Simulation summary

Q: What does DFT-r2SCAN give for TaRhW2 (P4/mmm) (remark: without LO-TO splitting)?
A: The top zone-centre optical mode is 220 1/cm.

Task: estimate the DFT-PBEsol result for Br4K2Pt (P4/mmm) ((001)-plane biaxial strain: -2%) (remark: without LO-TO splitting).
Answer: top zone-centre optical mode 239 1/cm
Experiment gives unstrained Br4K2Pt (P4/mmm) a highest zone-centre phonon of 232 cm⁻¹ (powder, far-infrared transmission).

Task: estimate the DFT (LDA) result for CCaN2 (R-3m) (cell parameters taken from CdCN2) (remark: without LO-TO splitting).
Answer: top zone-centre optical mode 2179 1/cm
Experimentally, unstrained CCaN2 (R-3m) has a highest zone-centre phonon of 2031 cm⁻¹ (powder, IR absorption).

Task: estimate the DFT-PBEsol result for AgBiS2 (R-3m) (remark: without LO-TO splitting).
Answer: top zone-centre optical mode 251 1/cm

Q: What does DFT-PBEsol give for zinc-blende CdS (F-43m) (remark: without LO-TO splitting)?
A: The top zone-centre optical mode is 235 1/cm.
Experiment gives CdS (F-43m) a highest zone-centre phonon of 246 cm⁻¹ (film, 4.1 nm, 100 K, in situ resonant Raman).

Task: estimate the DFT-PBEsol result for rocksalt CHf (remark: without LO-TO splitting).
Answer: top zone-centre optical mode 452 1/cm

Task: estimate the DFT-PBEsol result for NbSiC2 (P-4m2) (remark: without LO-TO splitting).
Answer: top zone-centre optical mode 786 1/cm

Task: estimate the DFT-PBEsol result for YScIn2N4 (R3m) (remark: without LO-TO splitting).
Answer: top zone-centre optical mode 589 1/cm

Q: What does PET-OMat-S (machine-learned potential) give for Cu2PdSn (P-6m2) (remark: without LO-TO splitting)?
A: The top zone-centre optical mode is 261 1/cm.

Task: estimate the DFT (LDA) result for Al2CuIr (P-6m2) (cell parameters taken from AgCuAl2) (remark: without LO-TO splitting).
Answer: top zone-centre optical mode 303 1/cm

Task: estimate the vdW-DF2 result for Se2TlY (I4/mcm) (remark: without LO-TO splitting).
Answer: top zone-centre optical mode 222 1/cm

Task: estimate the DFT-PBEsol result for vacancy-ordered double perovskite Cl6Cs2Sn (under an applied pressure of 6 GPa) (remark: without LO-TO splitting).
Answer: top zone-centre optical mode 327 1/cm
Experiment gives Cl6Cs2Sn (vacancy-ordered double perovskite, Fm-3m) at ambient pressure a highest zone-centre phonon of 308 cm⁻¹ (powder, Raman spectroscopy).